Formula & Space group & Case & Method & Remark & Result & measured \\
\hline
Ti3Pd5 & P4/mmm & Cr substituting for Ti (next to 10 Pd and 4 Ti), 1 in 12 & TM & - & DOS within ~0.4 eV of E_F 0.770 states/eV per atom; spin polarization near the Fermi level -1.76 %; largest single-site spin moment (m_max) 2.951 μB & - \\
SrTiO3 & R-3 & - & HSE06 & - & cell volume per atom 13.2 Å3/atom & SrTiO3 (Pm-3m): volume 11.91 Å³/atom (diffraction) \\
Na2AuCoO4 & Amm2 & - & HSE06 & not the ground state & a-axis lattice constant 5.642 angstrom; b-axis lattice constant 3.676 angstrom; unit cell dimension c 11.07 angstrom & - \\
Co3Si & P63/mmc & Mg substituting for Si, 1 in 6 & r2SCAN & doubtful: the cells may be in different spin or electronic states, so their differences needn't come from the stated change & DOS within ~0.4 eV of E_F 0.917 states/eV per atom & - \\
rock-salt LaS & Fm-3m & neutral S vacancy, 32-atom cell, S-rich & PBEsol & - & ΔE_f 4.94 eV & - \\
CoAl6Si2 & P-62m & - & r2SCAN & - & a-axis lattice constant 6.545 angstrom; unit cell dimension c 3.667 angstrom & - \\
SrAu4ZnIn & I-4m2 & - & PET-OMAD-S (machine-learned potential) & - & cell volume per atom 19.6 Å3/atom & - \\
brownmillerite-type Ca2Al2O5 & - & Bi substituting for Ca (Bi_Ca), 1 in 8 & HSE06 & - & a-axis lattice constant 14.29 angstrom; b-axis lattice constant 5.457 angstrom; unit cell dimension c 5.302 angstrom; average bond length at the dopant site (7 nearest neighbors) 2.572 angstrom; relative variation of the volume per atom 1.770 % & - \\
Cd3SeTe2 & P63mc & - & HSE06 & - & calculated widest gap in the density of states around E_F 1.144 eV; calculated HOMO-LUMO gap 1.144 eV & - \\
TiNi9Sb2 & P4/mmm & - & HISS & - & DOS within ~0.4 eV of E_F 0.384 states/eV per atom & - \\
PbCd3Se2Te2 & Pm & - & r2SCAN & - & calculated widest gap in the density of states around E_F 1.410 eV; calculated HOMO-LUMO gap 1.410 eV & - \\
Pb3SnTe4 & R-3m & Se substituting for Te (Se_Te) (next to 3 Pb and 3 Sn), 1 in 16 & HSE06 & doubtful: the cells may differ in a second way, such as a distortion that only some of them made, so their differences needn't come from the stated change & calculated widest gap in the density of states around E_F 0.893 eV; calculated HOMO-LUMO gap 0.893 eV & - \\
Au3Zn2Cu6 & C2/m & - & PET-OMat-S (machine-learned potential) & - & transverse sound velocity v_t of the polycrystalline aggregate 1.575 km/s; θ_D^el 220.1 K & - \\
CrIr3(100) surface & Pmmn & 8.5 Å film & r2SCAN & - & DOS within ~0.2 eV of E_F 0.982 states/eV per atom; spin polarization near the Fermi level 17.52 %; largest single-site spin moment (m_max) 3.059 μB & - \\
ZrS2 & R-3m & two-dimensional crystal, 1 layer & LDA & - & calculated E_g (direct) 1.558 eV & - \\
LuPt2Si2 & P4/nmm & Hf substituting for Lu (Hf_Lu), 1 in 8 & r2SCAN & - & DOS within ~0.4 eV of E_F 0.411 states/eV per atom & - \\
TaRh2 & Pnma & (001) surface, 16.5 Å film & PBEsol & - & specific surface energy 2.53 J m-2 & - \\
Tl2SnF2Cl4 & C2/m & In substituting for Tl (In_Tl), 1 in 8 & PBEsol & - & calculated widest gap in the density of states around E_F 2.435 eV; calculated HOMO-LUMO gap 2.435 eV & - \\
MgCu2In(110) surface & Fm-3m & 11.1 Å film & r2SCAN & - & DOS within ~0.2 eV of E_F 0.285 states/eV per atom & - \\
MoAs & P3m1 & - & r2SCAN+SOC & - & DOS within ~0.4 eV of E_F 0.453 states/eV per atom & - \\
TaW2MoSe8 & P-6m2 & neutral Mo-on-W antisite (Mo_W), 36-atom cell & optB88-vdW & - & DOS within ~0.4 eV of E_F 0.217 states/eV per atom & - \\
WPO5 & C2/c & - & MS-B86bl & - & DOS within ~0.4 eV of E_F 0.404 states/eV per atom & - \\
Ti2V3C4 & C2/m & Mn substituting for vanadium (Mn_V) (6-fold site), 1 in 9 & r2SCAN & - & DOS within ~0.4 eV of E_F 0.435 states/eV per atom; spin polarization near the Fermi level 4.63 %; total magnetic moment per cell 2.151 μB; largest single-site spin moment (m_max) 2.414 μB & - \\
SrCO3(110) surface & Ama2 & 8.0 Å film & r2SCAN+D4 & - & ionisation energy 5.62 eV & - \\
Ca2CoWO6 & P21/c & - & BEEF-vdW & - & largest single-site spin moment (m_max) 2.587 μB & - \\
Hf4CuZn3 & P4/mmm & neutral vacant Zn site (Va_Zn) (site 1 of 2), 32-atom cell, from the pure elements & MACE-MPA-0 (machine-learned potential) & - & ΔE_f 1.72 eV & - \\
Mg4Bi3 & I-43d & Ag substituting for Mg (Ag_Mg), 12.5% Ag & BEEF-vdW & - & DOS within ~0.4 eV of E_F 0.513 states/eV per atom & - \\
Li2TaO3 & C2/m & (010) surface, 8.8 Å film & r2SCAN & - & specific surface energy 1.89 J m-2 & - \\
Rb2MgClBr3 & Immm & (100) surface, 7.5 Å film & HSE12+SOC & - & calculated E_g (direct) 5.032 eV & - \\
Ta2WMo2(010) surface & Fmm2 & 9.1 Å film & HSE06 & doubtful: it includes the strain energy of another functional's geometry & specific surface energy 2.99 J m-2 & - \\
VPd & Pnma & - & HSE06 & - & DOS within ~0.4 eV of E_F 0.837 states/eV per atom & - \\
PdZn7 & Fm-3m & neutral vacant Zn site (Va_Zn) (next to 2 Pd and 10 Zn), 32-atom cell, Pd-rich & MACE-MPA-0 (machine-learned potential) & - & ΔE_f 0.27 eV & - \\